Formula  Symmetry  Case  Functional  Remark  Result  experiment
L12 CrPt3  Pm-3m, No. 221  (001) plane strained biaxially by +1.5%  BEEF-vdW  -  lowest optical phonon frequency at Γ (imaginary shown as negative) 104.2 cm-1  -
Li2InAlSe2S2  C2, No. 5  -  DFT-PBEsol  -  electron effective mass m* 0.29 m₀  -
Si3CSn2  Imm2, No. 44  (100) plane strained biaxially by -0.75%  DFT-PBEsol  without LO-TO splitting  highest-frequency Γ mode without LO–TO splitting 518 cm-1  -
hexagonal InN  -  (10-10) plane strained biaxially by -3%  GFN1-xTB (tight binding)  -  cell volume per atom 16.9 A^3/atom  unstrained InN (P63mc): volume 15.39 Å³/atom (diffraction)
SrLi2Al3  P6/mmm  -  DFT (LDA)  -  cell volume per atom 19.5 A^3/atom  -
Pb2Cd2S3Se  R-3m, No. 166  -  DFT-r2SCAN  -  hole effective mass (harmonic mean over directions) 0.510 m₀  -
ordered In0.5Al0.5P  R3m, No. 160  -  DFT (LDA)  -  calculated energy gap 1.12 eV  In0.5Al0.5P (alloy, F-43m): smallest direct gap 2.61 eV (film, 6e+17 carriers per cm³, p-type cladding layer in laser structure, photoreflectance)
CdZn2S2Se  C222, No. 21  (001) plane strained biaxially by +1%  DFT-HSE06  -  calculated minimum direct band gap 1.792 eV; strain energy per atom 1.413 meV atom⁻¹; average in-plane normal stress (+ tensile, − compressive) 1.095 GPa  -
CoNiCuSn2  P3m1, No. 156  (11-20) plane strained biaxially by +2%  DFT-r2SCAN  -  a-axis length 4.221 Å; c 5.251 Å; calculated density 8.746 g/cm^3; average nearest-neighbor distance ⟨d_NN⟩ 2.533 Å; minimum distance from Cu to its nearest neighbors 2.616 Å; distance from Cu to its farthest first-shell neighbor 2.981 Å  -
CaNi3B  P4mm, No. 99  same cell size and shape as CaPt3B  DFT-r2SCAN  doubtful: a control may not isolate what it is meant to, or may not be quite as described  N(E) within ~0.2 eV of E_F 0.591 states/eV per atom  -
ScNi  Pm-3m, No. 221  -  r2SCAN+rVV10  -  cell volume per atom 15.4 A^3/atom  volume 15.94 Å³/atom (diffraction)
Te4AsP3I4  P3m1  -  r2SCAN+rVV10  doubtful: it includes the strain energy of another functional's geometry  formation energy referenced to the P3m1 phases of TeAsI and TePI -0.131 meV atom⁻¹  -